hcp Ru (P63/mmc), -1% biaxial strain in the (0001) plane / PBEsol / min. optical phonon freq. at Γ (imag. as negative) 196.9 1/cm
MgZn2O3 (P63mc), +2% biaxial strain in the (10-10) plane / PBE / directional harmonic mean hole mass ⟨1/m_h*⟩⁻¹ 0.931 mₑ / energy relative to the unstrained structure 5.279 meV per atom / half-trace of the in-plane stress tensor (compression negative) 3.561 GPa
wurtzite AlSb (P6₃mc, no. 186), -4.5% biaxial strain in the (0001) plane / PBEsol / computed VBM–CBM gap 0.60 eV; vs expt.: unstrained AlSb (F-43m): band gap 1.6 eV (300 K)
tetragonal K₂Si₂O₅ (I4₁/a, no. 88) / MACE-MPA-0 (machine-learned potential) / V/N 16.8 Å³ per atom; vs expt.: K2Si2O5 (Cc): volume 15.15 Å³/atom (150 K, diffraction)
rhombohedral strontium scandium titanium oxide SrSc₂TiO₆ (R32, no. 155) / r²SCAN / computed VBM–CBM gap 2.50 eV
ZnSnS2 (P-6m2), at 0.5 GPa / rev-vdW-DF2 / V/N 26.8 Å³ per atom
monoclinic ScGa₂B₃N₆ (Cm, no. 8) / PBEsol / min. optical phonon freq. at Γ (imag. as negative) 76.83 1/cm / average high-frequency dielectric constant 6.296
orthorhombic Zr₂Nb₃CN₄ (Immm, no. 71), -3% biaxial strain in the (001) plane / PBE / lattice parameter along the a axis 3.094 Å / b lattice parameter 4.345 Å / lattice constant c 16.56 Å / mass density 7.893 g/cm³ / average nearest-neighbor distance 2.175 Å / d_min(Zr–first shell) 2.174 Å
trigonal hafnium tin selenide HfSnSe₄ (P3̄m1, no. 164) / GW (G0W0@PBE) / computed minimum direct energy gap 1.510 eV
monoclinic Al₆P₅As (Cm, no. 8) / PBE / mass density 2.469 g/cm³ / average nearest-neighbor distance 2.343 Å / lattice parameter along the a axis 13.44 Å / b lattice parameter 3.914 Å / lattice constant c 11.20 Å / cell angle beta (conventional cell) 116.6 °
TaW (Cmmm), -2.4% biaxial strain in the (100) plane / PBE / V/N 16.6 Å³ per atom
orthorhombic NiCu intermetallic (Pmma, no. 51) / PBEsol / V/N 10.8 Å³ per atom
orthorhombic platinum palladium silicide PtPdSi₂ (Pmn2₁, no. 31), +1% uniaxial strain along [100], other dimensions held / PBEsol / D(E) averaged from about 0.2 eV below to about 0.2 eV above E_F 0.250 states/eV per atom / energy relative to the unstrained structure 1.033 meV per atom / uniaxial stress (tension positive) 2.380 GPa
hexagonal ordered Sn₀.₅Ge₀.₅ (P6₃mc, no. 186), +1.2% biaxial strain in the (11-20) plane / PBE / V/N 30.5 Å³ per atom
monoclinic lead tin selenide Pb₅SnSe₆ (P2/m, no. 10) / PET-OMat-S (machine-learned potential) / V/N 29.7 Å³ per atom
monoclinic zirconium tantalum silicide ZrTaSi₂ (Pm, no. 6) / MACE-MPA-0 (machine-learned potential) / compression modulus 173 GPa
rhombohedral ordered Rh₂Sb₀.₅As₀.₅ (R3̄m, no. 166) / PET-OMat-S (machine-learned potential) / V/N 17.1 Å³ per atom
monoclinic BaPI (Cc, no. 9) / PBE / lattice parameter along the a axis 10.14 Å / b lattice parameter 5.082 Å / lattice constant c 9.662 Å / mass density 4.442 g/cm³ / average nearest-neighbor distance 2.874 Å / cell angle beta (conventional cell) 117.6 °
orthorhombic YRe₂SiC (Cmcm, no. 63), at 8 GPa / PBE / computed VBM–CBM gap 0.00 eV
orthorhombic ordered Hf₀.₂₅Zr₀.₇₅O₂ (Amm2, no. 38), +1% uniaxial strain along [100] / PBEsol / lattice parameter along the a axis 3.615 Å / b lattice parameter 7.112 Å / lattice constant c 10.32 Å / mass density 7.260 g/cm³ / average nearest-neighbor distance 2.071 Å / d_min(Hf–first shell) 2.058 Å
trigonal InGa₂Sb₂As (P3m1, no. 156), +1% biaxial strain in the (11-20) plane / PBEsol / V/N 28.9 Å³ per atom
monoclinic ordered GeSe₀.₅Te₀.₅ (Cm, no. 8), -0.75% uniaxial strain along [010] / r²SCAN / longest Te–neighbour distance in the first coordination sphere 3.407 Å / average transverse strain 0.338 %
cubic AuIn₃ intermetallic (Pm3̄n, no. 223) / optB88-vdW (remark: doubtful) / D(E) averaged from about 0.2 eV below to about 0.2 eV above E_F 0.372 states/eV per atom
PtNi4Zn5 (C2/m), -1.5% uniaxial strain along [100] / PBE / computed VBM–CBM gap 0.00 eV